SevenNet-l3i5 (machine-learned potential) gives SnSi3 in Cmcm (-0.75% biaxial strain in the (100) plane) a mean atomic volume of 23.5 Å³/atom.
MACE-MPA-0 (machine-learned potential) predicts that Ba6InGaO10 in #121 has a mean atomic volume of 18.7 Å³/atom.
r2SCAN meta-GGA predicts that TaNbCo3Ni in #160 has a mean atomic volume of 12.4 Å³/atom.
BLYP predicts that MgLaZn2Ge2 in #164 has a mean atomic volume of 21.6 Å³/atom.
r2SCAN+D4 gives AuCuGa2O4 in #187 (under an applied pressure of 16 GPa) a mean atomic volume of 10.6 Å³/atom.
MS-PBEl gives WSi2C3 in P63mc a mean atomic volume of 11.3 Å³/atom.
DFT-LDA predicts that Ba3CoN2O in P4/mmm has a mean atomic volume of 20.1 Å³/atom.
DFT-LDA predicts that CaCuTeF in #129 has a mean atomic volume of 17.8 Å³/atom.
vdW-DF2 predicts that LuSnSbO6 in P312 has a mean atomic volume of 13.7 Å³/atom.
r2SCAN meta-GGA predicts that TaNb2Mn in #71 has a mean atomic volume of 16.1 Å³/atom.
BEEF-vdW predicts that Sn4SiGe5 in #160 has a mean atomic volume of 29.0 Å³/atom.
DFT (PBEsol) gives Y3ZnGa3Ge2 in #189 a mean atomic volume of 19.4 Å³/atom.
r2SCAN+D4 predicts that silicon phosphide in #164 has a mean atomic volume of 20.7 Å³/atom. Experiment gives SiP (Cmc21) a volume of 20.64 Å³/atom (293 K, diffraction).
PET-OMAD-S (machine-learned potential) predicts that AgTaCl6 in #148 (under an applied pressure of 1 GPa) has a mean atomic volume of 23.1 Å³/atom.
DFT (PBEsol) gives ZrTiTa2Mo6 in Amm2 (-0.5% biaxial strain in the (001) plane) a mean atomic volume of 16.2 Å³/atom.
r2SCAN meta-GGA gives SrCuYSe3 in P21/m a mean atomic volume of 25.5 Å³/atom.
HSE06 hybrid DFT predicts that HgSc2Se4 in P-42m has a mean atomic volume of 30.0 Å³/atom.
r2SCAN meta-GGA predicts that AlNi2In in #194 has a mean atomic volume of 14.1 Å³/atom.
HISS gives WCoNiSi3 in #25 a mean atomic volume of 13.3 Å³/atom.
mBEEF predicts that Mg2Si2PSb3 in C2 has a mean atomic volume of 27.4 Å³/atom.
PET-OMat-S (machine-learned potential) predicts that In2Al2NAs3 in #115 has a mean atomic volume of 22.8 Å³/atom.
r2SCAN+rVV10 gives RhCu2 in #189 a mean atomic volume of 12.5 Å³/atom.
vdW-DF3-opt2 predicts that Ir2CoNiGe8 in I4/mmm has a mean atomic volume of 16.3 Å³/atom.
PBE0+SOC predicts that Ga2Al5P4Sb3 in #160 has a mean atomic volume of 23.9 Å³/atom.
HSE06+D3 gives CH2ClF in P21 (at 2 GPa) a mean atomic volume of 11.7 Å³/atom. Experiment gives CH2ClF (P21) at ambient pressure a volume of 13.39 Å³/atom (30 K, diffraction).
PET-MAD-S 1.6+D3(BJ) (machine-learned potential) gives Sn3SeS5 in #156 ((0001) biaxial strain, ε = -0.75%) a mean atomic volume of 23.2 Å³/atom.
r2SCAN+D3(BJ) gives Ta2VC2 in #166 a mean atomic volume of 11.7 Å³/atom.
PET-OMat-S+D3(BJ) (machine-learned potential) gives aluminum monotelluride in #166 ((0001) biaxial strain, ε = +0.75%) a mean atomic volume of 30.8 Å³/atom.
DFT (PBEsol) gives Rb2CaCl4 in I4/mmm a mean atomic volume of 32.6 Å³/atom.
GFN1-xTB (tight binding) predicts that 2H-indium arsenide (-1.6% strain applied along the [0001] axis) has a mean atomic volume of 27.9 Å³/atom. Experiment gives unstrained InAs (F-43m) a volume of 27.79 Å³/atom (diffraction).
DFT (PBEsol) predicts that MgNbPd6 in #123 has a mean atomic volume of 14.9 Å³/atom.
EAM (force field) predicts that Ti3Cu2 in #139 (under an applied pressure of 4 GPa) has a mean atomic volume of 14.9 Å³/atom.